Sc<sub>4</sub>SiTe<sub>2</sub> (I4/mcm)
functional: PBE
volume: 23.0 Å³/atom

ZnAu<sub>2</sub>LaSi (I4mm)
functional: r2SCAN
volume: 20.1 Å³/atom

TiCuY<sub>2</sub>O<sub>6</sub> (P2<sub>1</sub>/m)
functional: r2SCAN+U
volume: 12.6 Å³/atom

wolframite-type MoMnO<sub>4</sub>
functional: HSE06
volume: 11.4 Å³/atom
experimental value: MoMnO4 (C2/m): volume 14.23 Å³/atom (diffraction)

TaHfCrO<sub>6</sub> (P4<sub>2</sub>nm)
functional: PBE
volume: 11.7 Å³/atom

NiSr (P6<sub>3</sub>/mmc)
functional: r2SCAN
volume: 29.8 Å³/atom

orthorhombic SiP<sub>2</sub> (Pnma)
functional: r2SCAN+rVV10
volume: 20.6 Å³/atom
experimental value: SiP2 (Pa-3): volume 15.36 Å³/atom (diffraction)

NaMnF4 (P2/c)
functional: r2SCAN
volume: 12.7 Å³/atom
experimental value: NaMnF4 (P21/c): volume 12.78 Å³/atom (diffraction)

Os<sub>4</sub>Nb<sub>3</sub>Ta<sub>2</sub> (I4/mmm)
functional: r2SCAN
volume: 16.4 Å³/atom

H2IBrO2 (P-1)
functional: r2SCAN+D4
volume: 18.9 Å³/atom

tetragonal Rh<sub>2</sub>CuO<sub>4</sub>
functional: HSE06
volume: 10.7 Å³/atom
experimental value: volume 10.76 Å³/atom (295 K, diffraction)

RbTiF4 (Cmcm)
functional: r2SCAN
volume: 16.9 Å³/atom